First-principles data

1. SrMnO3 (P63/mmc): PBEsol (remark: not the ground state) volume 12.2 Å³/atom
2. purple plague (AuAl2): MACE-MPA-0 (machine-learned potential) volume 18.5 Å³/atom [experiment: volume 18.00 Å³/atom (diffraction)]
3. cubic strontium zirconate: SevenNet-0+D3(BJ) (machine-learned potential) volume 14.6 Å³/atom [experiment: SrZrO3 (Pnma): volume 13.79 Å³/atom (diffraction)]
4. ZrHf4N5 (Immm): PBE volume 11.8 Å³/atom
5. MgSn4GeO6 (Pmm2): rVV10 volume 18.0 Å³/atom
6. TaWMo2 (Fm-3m): PET-OMat-S (machine-learned potential) volume 16.4 Å³/atom
7. AlGaTi2 (Pmmm): PBE volume 16.0 Å³/atom
8. GeSiN2O (Cc): SevenNet-0 (machine-learned potential) volume 13.2 Å³/atom
9. WMoSi4 (C2/m): PBEsol volume 13.4 Å³/atom
10. InLu3Ga4O12 (R3): SevenNet-l3i5 (machine-learned potential) volume 12.2 Å³/atom
11. GePb3C3Sn (P3m1): PET-OMAD-S (machine-learned potential) volume 20.6 Å³/atom
12. Ti3HfS2O6 (C2/m): SevenNet-l3i5 (machine-learned potential) volume 13.0 Å³/atom
13. ZnSiN2 (zinc silicon nitride) (R3m): PBEsol volume 10.5 Å³/atom
14. ZrHf2Lu (P-6m2): MACE-MPA-0 (machine-learned potential) volume 24.1 Å³/atom
15. NiZnSn2 (P-3m1): PET-OMat-S (machine-learned potential) volume 19.7 Å³/atom
16. Cu2CeSiGe (I4mm): MACE-MPA-0 (machine-learned potential) volume 17.1 Å³/atom
17. MgGaAlO4 (Imma): r2SCAN volume 9.9 Å³/atom
18. CsI3 (cesium triiodide) (Pnma): MACE-MPA-0 (machine-learned potential) volume 53.7 Å³/atom [experiment: volume 47.45 Å³/atom (diffraction)]
19. RbCsSe3 (Cmc2_1): PBE volume 38.1 Å³/atom
20. defect chalcopyrite CdIn2Te4 (I-4): PBEsol+D3(BJ) volume 32.4 Å³/atom [experiment: volume 34.10 Å³/atom (diffraction)]
21. AlNi2Hf2 (P4/mbm): PET-OMat-S (machine-learned potential) volume 16.0 Å³/atom
22. Ge2C3Si3 (P3m1): SevenNet-0 (machine-learned potential) volume 14.8 Å³/atom
23. HfCl4 (P2/c): PBE+D3(BJ) volume 27.7 Å³/atom [experiment: volume 27.35 Å³/atom (diffraction)]
24. rock-salt CaSe (Fm-3m): PBE volume 26.5 Å³/atom